PBE gives α-Zr [P63/mmc] (+1% uniaxial strain along [11-20]) (remark: without LO-TO splitting) a top optical phonon of 149 cm-1.
SevenNet-0 (machine-learned potential) gives hexagonal Co2Br3I [P-6m2] (remark: without LO-TO splitting) a top optical phonon of 186 cm-1.
TPSS predicts that RuNiAl2 [Cmmm] (P4/mmm order with 67% unlike pairs) has a theoretical band gap of 0.00 eV.
LDA predicts that hexagonal Mn9InGa2 [P-62m] has a net moment of 0.28 μB/atom.
PET-OMAD-S (machine-learned potential) gives rock-salt CsCl [Fm-3m] (uniaxial strain ε = +2% along [110]) an energy relative to the unstrained cell of 0.579 meV/atom and a uniaxial stress, positive in tension of 0.235 GPa.
PBE predicts that trigonal CrTiHfN3 [P3m1] (-2% isotropic strain within the (0001) plane) has a strain normal to the (0001) plane of 1.728 %.
PBE gives Mn2PtNi9 [P4/mmm] a net moment of 1.06 μB/atom.
PBE predicts that rh-In2O3 (+3.6% isotropic strain within the (0001) plane) (remark: doubtful) has a mean electronic relative permittivity of 6.389 and a long-wavelength refractive index (mean over directions) of 2.528. As measured, unstrained In2O3 (Ia-3) has an electronic permittivity of 4.5 and a refractive index of 2.093 (at 589.3 nm, minimum-deviation prism).
HSE06@PBE predicts that tetragonal KLaHf2O6 [I-42m] (uniaxial strain ε = -1.5% along [001]) has a theoretical band gap of 5.94 eV.
optB86b-vdW gives Pd2Ni2GeSi3 [Pm] (+1% biaxial strain in the (001) plane) a density of states within about 0.2 eV of the Fermi level of 0.288 states/eV per atom.
PBE gives TaNb2CN2 [Immm] (-1.5% biaxial strain in the (001) plane) a volume of 10.7 Å³/atom.
PBEsol predicts that orthorhombic W2RhCo5 [Amm2] (+1% isotropic strain within the (100) plane) has a net moment of 0.20 μB/atom.
PBE gives rhombohedral Cd2Zn2SeTe3 [R3m] an energy of formation of -0.49 eV/atom.
PBEsol gives tetragonal Co4NiSi10 [I4/mmm] a density of states within about 0.4 eV of the Fermi level of 0.277 states/eV per atom.
LDA+U predicts that rhombohedral HfSiO4 [R-3m] has a mean electron mass of 0.83 m_e.
PBE predicts that orthorhombic CaCl2 [Pnnm] (-1.2% isotropic strain within the (010) plane) (remark: doubtful: the cell may not be fully relaxed) has an energy relative to the unstrained cell of 1.007 meV/atom and a mean in-plane stress, positive in tension of -0.412 GPa.